With r2SCAN+D3(BJ), we obtain for Ti3ReS8 (space group Pmm2) a volume of 18.6 Å³/atom.

With GGA-PBEsol, we obtain for MnAu (space group No. 12) (-1% isotropic strain within the (100) plane) a magnetic moment of 0.00 μB/atom.

Calculations on SrGa$_4$ (space group No. 139) with GGA-PBE (remark: doubtful: it includes the strain energy of another functional's geometry) yield a formation energy of -0.40 eV/atom.

With HSE06@PBE, we obtain for Zn$_2$SeS (space group No. 186) a calculated band gap of 2.63 eV.

With PET-OMAD-S (machine-learned potential), we obtain for Ga$_5$AlP$_6$ (space group No. 156) a volume of 20.2 Å³/atom.

With GGA-PBE, we obtain for LiCl (space group No. 186) an elastic Debye temperature of 280.8 K. In the lab, LiCl (Fm-3m) shows a Debye temperature of 420 K (from measurements near half the Debye temperature).

With GGA-PBEsol, we obtain for Nb4AsP3 (space group Pmm2) a volume of 15.9 Å³/atom.

Calculations on monoclinic NaOH (uniaxial strain ∥ [010]: +1.5%) with GGA-PBEsol yield a calculated smallest direct gap of 2.975 eV.

Calculations on GeSn$_3$S$_5$Se$_3$ (space group No. 6) (+1.6% isotropic strain within the (001) plane) with PBE0@PBE yield a calculated smallest direct gap of 1.819 eV.

Calculations on SnSi$_2$CGe$_2$ (space group No. 156) (uniaxial strain ∥ [0001]: -3%) with GGA-PBEsol (remark: doubtful) yield a density of states within about 0.4 eV of the Fermi level of 0.129 states/eV per atom.

With GGA-PBE, we obtain for MgGeSSe (space group No. 160) a volume of 20.8 Å³/atom.

With GGA-PBEsol, we obtain for TaTe$_4$ (space group No. 124) (-2.4% isotropic strain within the (001) plane) a lattice constant a of 6.332 Å, a lattice constant c of 6.812 Å, a density of 8.407 g/cm³, a mean distance to the nearest neighbour of 2.851 Å, a shortest distance from Te to its first shell of neighbours of 2.851 Å and a longest distance from Te to its first shell of neighbours of 3.234 Å. When unstrained TaTe4 (P4/mcc) is measured, a = 6.51, c = 6.81 Å (powder X-ray diffraction).